{"compound": "rhombohedral CdAlBiTe", "space_group": "R3m, no. 160", "method": "r2SCAN0", "computed band-gap energy [eV]": 1.36}
{"compound": "rhombohedral Cd2YSbO6", "space_group": "R3, no. 146", "system": "on the lattice of Cd2YBiO6", "method": "DFT-PBEsol", "computed minimum direct band gap [eV]": 1.582}
{"compound": "trigonal CaMoAsO6", "space_group": "P312, no. 149", "method": "PBEsol+U", "largest local spin magnetic moment μ_spin [μ_B]": 0.888}
{"compound": "tetragonal ordered ZrRhAs0.5P0.5", "space_group": "P-4m2, no. 115", "method": "DFT-PBEsol", "reciprocal of the direction-averaged inverse hole effective mass [m0]": 0.376, "G_VRH [GPa]": 62.75, "polycrystalline Young's modulus (Hill) [GPa]": 167.5, "C11 [GPa]": 259.9, "C12 [GPa]": 110.2}
{"compound": "hexagonal YAu", "space_group": "P63/mmc, no. 194", "method": "DFT (r2SCAN)", "volume [Å³ per atom]": 25.9, "experiment": "YAu (Pm-3m): volume 22.54 Å³/atom (diffraction)"}
{"compound": "BeZn4Se4Te", "space_group": "Cm", "method": "PET-OMAD-S (machine-learned potential)", "remark": "without LO-TO splitting", "ω_max(Γ) [cm⁻¹]": 467}
{"compound": "Zn2STe", "space_group": "P3m1", "system": "+2.4% biaxial strain in the (11-20) plane", "method": "hybrid DFT (HSE06)", "computed band-gap energy [eV]": 0.88, "experiment": "unstrained ZnS0.5Te0.5 (alloy): band gap 2.36 eV"}
{"compound": "monoclinic Zr2AlSi2", "space_group": "C2/c, no. 15", "method": "DFT-PBEsol", "heat of formation [eV atom⁻¹]": -0.81}
{"compound": "trigonal Zr2NbVN4", "space_group": "P3m1, no. 156", "method": "DFT-PBEsol", "bulk resistivity at room temperature [uOhm cm]": 60.1}
{"compound": "rhombohedral ordered CdS0.25Se0.5Te0.25", "space_group": "R3m, no. 160", "method": "BEEF-vdW", "computed band-gap energy [eV]": 0.00}
{"compound": "tetragonal ordered Mg0.25Cd0.25Zn0.5O", "space_group": "P-42m, no. 111", "method": "PET-MAD-S 1.6+D3(BJ) (machine-learned potential)", "G_VRH [GPa]": 32.42, "polycrystalline Young's modulus (Hill) [GPa]": 89.92, "C11 [GPa]": 154.7, "C12 [GPa]": 123.0, "C13 [GPa]": 122.3, "C33 [GPa]": 148.2}
{"compound": "Li3VSe2Te2", "space_group": "Cmm2", "method": "PBEsol+DMFT", "computed band-gap energy [eV]": 1.02}
{"compound": "AgIn3Ga2S4Se4", "space_group": "P-4", "method": "DFT-PBEsol", "volume [Å³ per atom]": 24.8}
{"compound": "Pb3CdS2Se2", "space_group": "R3m", "system": "-3% uniaxial strain along [11-20]", "method": "r2SCANh+SOC", "computed band-gap energy [eV]": 0.92}
{"compound": "TiSnS4", "space_group": "P3m1", "method": "PBEsol+DMFT", "computed band-gap energy [eV]": 0.65}
{"compound": "orthorhombic SrScAgS3", "space_group": "Cmcm, no. 63", "system": "on the lattice of SrScAgSe3", "method": "BLYP", "computed minimum direct band gap [eV]": 1.629}
{"compound": "triclinic Ga4AlAs4N", "space_group": "P1, no. 1", "method": "rev-vdW-DF2", "remark": "doubtful: it includes the strain energy of another functional's geometry", "heat of formation [eV atom⁻¹]": -0.36}
{"compound": "monoclinic ordered Hg0.25Zn0.75S0.5Se0.5", "space_group": "Pm, no. 6", "system": "+3% uniaxial strain along [100], other dimensions held", "method": "DD-PBE0+SOC", "computed minimum direct band gap [eV]": 1.567}
{"compound": "trigonal Nb3SnS7Se", "space_group": "P3m1, no. 156", "method": "DFT (LDA)", "electronic DOS in a window of about ±0.4 eV centered on the Fermi energy [states/eV per atom]": 0.604}
{"compound": "tetragonal NaBVO4", "space_group": "I-4, no. 82", "method": "DFT (r2SCAN)", "largest local spin magnetic moment μ_spin [μ_B]": 0.812}
{"compound": "tetragonal SnSi2", "space_group": "I41/amd, no. 141", "method": "hybrid DFT (HSE06)", "computed band-gap energy [eV]": 0.63}
{"compound": "Au2AgGa2", "space_group": "P-3m1", "method": "hybrid DFT (HSE06)", "remark": "doubtful: it relaxed to a cell whose proportions differ from the given one's by over 8%", "electronic DOS in a window of about ±0.2 eV centered on the Fermi energy [states/eV per atom]": 0.199}
{"compound": "hexagonal Co4PtNi", "space_group": "P6/mmm, no. 191", "system": "at 6 GPa", "method": "PET-OMat-S (machine-learned potential)", "volume [Å³ per atom]": 11.5}
{"compound": "chalcopyrite-type zinc silicon phosphide", "system": "-1% biaxial strain in the (100) plane", "method": "PBEsol on HSE06 bands + spin-orbit coupling", "mean mobility of electrons over crystal directions at room temperature [cm2/V·s]": 663.0, "electron mobility at room temperature averaged over directions in the strained plane [cm2/V·s]": 568.2, "electron mobility perpendicular to the strained plane at room temperature [cm2/V·s]": 852.6, "experiment": "unstrained ZnSiP2 (chalcopyrite, I-42d): electron mobility 100 cm²/(V s)"}